Simulation summary

Task: estimate the PET-MAD-S 1.6 (machine-learned potential) result for ZnHfO₃ (R3̄, rhombohedral).
Answer: C44 29.09 GPa, Poisson's ratio from the Hill-averaged bulk and shear moduli 0.391, polycrystalline longitudinal elastic wave velocity v_l 5.210 km/s, polycrystalline shear wave velocity 2.208 km/s and Debye temperature from elastic wave velocities 329.2 K

Task: estimate the GGA-PBEsol result for HgZn4Se4Te (Imm2).
Answer: Debye temperature from elastic wave velocities 225.0 K

Q: What does B1WC give for AgAlSnS₄ (I4̄, tetragonal) (ε_biax = +1.6% in the (001) plane)?
A: The theoretical E_g^dir is 2.810 eV.

Q: What does PET-OMat-S (machine-learned potential) give for Ta5Cr (C2/m) (+2% uniaxial strain along [001])?
A: The average volume per atom is 17.3 Å3/atom.

Task: estimate the HISS result for PdRuGe (P6₃/mmc, hexagonal).
Answer: density of states N(E) averaged over approximately E_F ± 0.2 eV 0.472 states/eV per atom

Task: estimate the optB86b-vdW result for Na₅Sn₂ (R3̄m, rhombohedral).
Answer: average volume per atom 26.8 Å3/atom

Q: What does r2SCAN meta-GGA give for Ba2AuIn3 (Cm) (remark: without LO-TO splitting)?
A: The maximum zone-center phonon frequency (no LO-TO splitting) is 140 1/cm.

Q: What does GGA-PBEsol give for Nb3Co (Pm-3n)?
A: The average volume per atom is 15.8 Å3/atom.

Task: estimate the r2SCAN meta-GGA result for Ti₂IrSi₂ (Immm, orthorhombic).
Answer: unit cell dimension a 3.745 Å, unit-cell edge length b 5.132 Å, unit-cell parameter c 7.665 Å, D_calc 7.757 g/cm3, mean nearest-neighbour (NN) spacing 2.460 Å and mean Ir–neighbor distance (4 nearest neighbors) 2.350 Å

Q: What does PBEsol+U give for CuNb₂S₅O (P1, triclinic) (+3% uniaxial deformation along [010])?
A: The density of states N(E) averaged over approximately E_F ± 0.2 eV is 0.313 states/eV per atom.

Task: estimate the SevenNet-l3i5 (machine-learned potential) result for Cs₂Sr₂PBi (P4mm, tetragonal) (ε_biax = +1.5% in the (100) plane).
Answer: E(ε) − E(0) 2.247 meV atom⁻¹ and mean in-plane stress (negative in compression) 0.501 GPa

Q: What does GGA-PBEsol give for Zn5S3Te2 (Imm2)?
A: The polycrystalline shear wave velocity is 2.430 km/s and the Debye temperature from elastic wave velocities is 286.8 K.

Q: What does rMS-RPBEl give for Fe₂InB₂ (Cmmm, orthorhombic) (remark: not the ground state)?
A: The density of states N(E) averaged over approximately E_F ± 0.2 eV is 0.287 states/eV per atom, the spin polarization near E_F is 7.12 % and the largest local spin magnetic moment μ_spin is 1.425 Bohr magnetons.

As measured, unstrained WIr (Pmma) has a volume of 14.78 Å³/atom (diffraction).
Q: What does vdW-DF2 give for B19 WIr (Pmma) (-2.25% biaxial strain in the (010) plane)?
A: The average volume per atom is 15.8 Å3/atom.

Task: estimate the r2SCAN meta-GGA result for LaZnAl (Imm2) (+2% biaxial strain in the (001) plane).
Answer: d_max from Zn to its first coordination shell 2.968 Å and strain perpendicular to the (001) plane -1.774 %

Q: What does r2SCAN meta-GGA give for BeZn₃Te₄ (P4̄3m, cubic) (ε_biax = -0.75% in the (111) plane)?
A: The theoretical E_g^dir is 2.320 eV.

Q: What does rev-vdW-DF2 give for GeSi₉ (R3m, rhombohedral) (remark: doubtful: it includes the strain energy of another functional's geometry)?
A: The ΔE_f is 0.01 eV/atom.

Task: estimate the PET-OMAD-S (machine-learned potential) result for CaMgSbH (P4/nmm, tetragonal).
Answer: C44 27.26 GPa, Poisson's ratio from the Hill-averaged bulk and shear moduli 0.257, polycrystalline longitudinal elastic wave velocity v_l 4.247 km/s, polycrystalline shear wave velocity 2.429 km/s and Debye temperature from elastic wave velocities 294.8 K

Task: estimate the DFT-LDA result for TiCuAl₄ (Cmmm, orthorhombic).
Answer: density of states N(E) averaged over approximately E_F ± 0.2 eV 0.525 states/eV per atom

Task: estimate the GGA-PBEsol result for LaSc₃O₆ (R3, rhombohedral) (remark: doubtful).
Answer: conduction-band effective mass 3.68 m_0

Task: estimate the DFT-LDA result for Mg₂PtZn (P4/mmm, tetragonal) (remark: doubtful).
Answer: average v_F 10.49 10⁵ m/s

Q: What does r2SCAN meta-GGA give for BaBTe₃ (P1, triclinic) (remark: without LO-TO splitting)?
A: The maximum zone-center phonon frequency (no LO-TO splitting) is 712 1/cm.

Task: estimate the r2SCAN+rVV10 result for HfSe (P6̄m2, hexagonal).
Answer: average volume per atom 19.1 Å3/atom

Task: estimate the PET-OMAD-S (machine-learned potential) result for In₂GaAlP₄ (P3m1, trigonal) (remark: without LO-TO splitting).
Answer: maximum zone-center phonon frequency (no LO-TO splitting) 425 1/cm